DFT results

DFT-r2SCAN gives AuMo3SeI5 (space group P-1) an E_f of -0.43 eV atom⁻¹. G0W0 with the Wannier-Mott model (from r2SCAN) gives NaMg2PBr2 (space group P-3m1) a lowest G₀W₀-BSE excitation energy at Q = 0 of 3.95 eV. r2SCAN+U predicts that LiMn2FeF8 (space group P-1) has a mean atomic volume of 11.1 A^3/atom. r2SCAN+rVV10 predicts that Pr2InSb4 (space group P-4m2) has a mean atomic volume of 30.1 A^3/atom. RPBE gives BaSrZr2O6 (space group Imm2) (compare: mixture) a V_0 (RPBE) of 15.00 A^3/atom and an E_form (GGA-RPBE) of -3.092 eV atom⁻¹. an optimally tuned hybrid (PBE-based) predicts that magnesium scandium selenide spinel has a tuned fraction of short-range exact exchange of 36.8 % and a ⟨r²⟩ − ⟨r⟩² of the Wannier function used for tuning of 2.43 Å². DFT-r2SCAN gives ScPt2 (space group Immm) a B_0 of 180 GPa. DFT-r2SCAN gives Fe5Pt3N (space group I-4m2) a largest atom-resolved magnetic moment of 3.30 μ_B, a J_s of 1.68 T, an absolute value of the spin polarization at E_F of 64 % and an energetic preference for ferromagnetism over the lowest-lying alternative ordering of 41 meV per magnetic atom. DFT-r2SCAN predicts that Pb2EuSbO6 (space group R-3) has a density ρ of 8.78 g/cm3, an energy above the lowest-energy combination of other phases of 41 meV/atom and a cohesive energy (E_coh) of 4.61 eV atom⁻¹. r2SCAN+U gives trirutile iron(II) tantalate an E_f of -2.87 eV atom⁻¹. DFT-HSE06 gives RuInGa2 (space group Pmn2_1) a calculated lowest direct bandgap of 1.23 eV. DFT-r2SCAN gives Na4LiAlSe4 (space group I-4) a density ρ of 2.94 g/cm3, an energy above the lowest-energy combination of other phases of 151 meV/atom and a cohesive energy (E_coh) of 3.11 eV atom⁻¹. DFT-r2SCAN predicts that AcCrS3 (space group Pnma) has a calculated E_gap of 0.78 eV. DFT-r2SCAN gives C49 hafnium digermanide a mean atomic volume of 17.8 A^3/atom. When it is measured, the volume is 18.03 Å³/atom (diffraction). DFT-r2SCAN predicts that Ba2TiTaO6 (space group Fm-3m) has a modulus of rigidity (G) of 101 GPa and a modulus of elasticity of 254 GPa. DFT-PBE predicts that LaIr2AlSi (space group I4mm) has a net magnetization of 0.00 μB per atom. DFT-r2SCAN gives RbBaGdH6 (space group P-62c) a density ρ of 4.62 g/cm3, an energy above the lowest-energy combination of other phases of 24 meV/atom and a cohesive energy (E_coh) of 2.86 eV atom⁻¹. DFT-HSE06 predicts that ordered MgTe0.5Se0.5 (space group P-6m2) has a calculated E_gap of 1.89 eV. r2SCAN+U+rVV10 gives BaMn2O4 (space group Pbcm) a density ρ of 5.65 g/cm3 and an energy above the lowest-energy combination of other phases of 68 meV/atom. G₀W₀@r2SCAN gives LiClO4 (space group Pnma) a calculated direct–fundamental quasiparticle gap difference (G₀W₀, electron–hole interaction neglected) of 0.05 eV. r2SCAN+U gives chromium dioxide (space group Pbcn) an E_f of -2.04 eV atom⁻¹. Measurements on CrO2 (P42/mnm) find a formation enthalpy of -598 kJ/mol (298 K). DFT-PBE predicts that lacunar spinel GaMo4S8 (space group F-43m) has a mean atomic volume of 18.2 A^3/atom. Measurements on it find a volume of 17.77 Å³/atom (diffraction). DFT-r2SCAN predicts that Sc2Zr7In (space group P2_1/m) has an E_f of -0.12 eV atom⁻¹. DFT-HSE06 predicts that Cu2ZnB2S5 (space group C2) has a calculated E_gap of 2.07 eV.